Q: What does PBEsol give for rhombohedral manganese nickel fluoride (MnNiF6) [R-3, no. 148]?
A: The volume is 11.5 Å³ per atom.

Task: estimate the CHGNet 0.3.0 (machine-learned potential) result for orthorhombic In1 O1 P1 Zn1 [Pmc2_1, no. 26] (remark: doubtful: it relaxed to a cell whose proportions differ from the given one's by over 8%).
Answer: volume 18.6 Å³ per atom

Task: estimate the r2SCAN result for cubic YAuZn4 intermetallic [F-43m, no. 216].
Answer: volume 17.0 Å³ per atom

Task: estimate the PBEsol result for triclinic As4 Ca1 Ni1 Pd1 Sr1 [P1, no. 1] (under uniaxial strain of +0.5% in the [100] direction).
Answer: volume 20.0 Å³ per atom

Q: What does r2SCAN give for orthorhombic thallium lead iodide (TlPbI3) [Cmcm, no. 63] (biaxially strained by +3.6% in the (001) plane)?
A: The volume is 44.2 Å³ per atom.
Experiment gives unstrained TlPbI3 (Cmcm) a volume of 40.81 Å³/atom (diffraction).

Q: What does PBEsol give for rhombohedral yttrium scandium oxide (Y3ScO6) [R-3, no. 148] (under uniaxial strain of +1.5% in the [0001] direction)?
A: The volume is 13.9 Å³ per atom.

Task: estimate the r2SCAN result for orthorhombic Ag2InBi3 intermetallic [Amm2, no. 38] (biaxially strained by +1.5% in the (001) plane).
Answer: volume 26.9 Å³ per atom

Q: What does LDA give for Cu3SbTe4 [P-43m]?
A: The volume is 26.5 Å³ per atom.

Task: estimate the PET-OMat-S+D3(BJ) (machine-learned potential) result for orthorhombic Be5 S1 Te4 [Imm2, no. 44].
Answer: volume 20.0 Å³ per atom

Task: estimate the r2SCAN result for trigonal chromium ruthenium molybdenum nitride (CrRu2MoN4) [P3m1, no. 156].
Answer: volume 9.6 Å³ per atom

Task: estimate the MEAM (force field) result for 4H-Ag [P63/mmc] (+2% uniaxial strain along [11-20]).
Answer: volume 17.0 Å³ per atom
Experimentally, unstrained Ag (P63/mmc) has a volume of 18.04 Å³/atom (diffraction).

Task: estimate the r2SCAN result for trigonal CoCu3Al6 intermetallic [P3m1, no. 156].
Answer: volume 14.2 Å³ per atom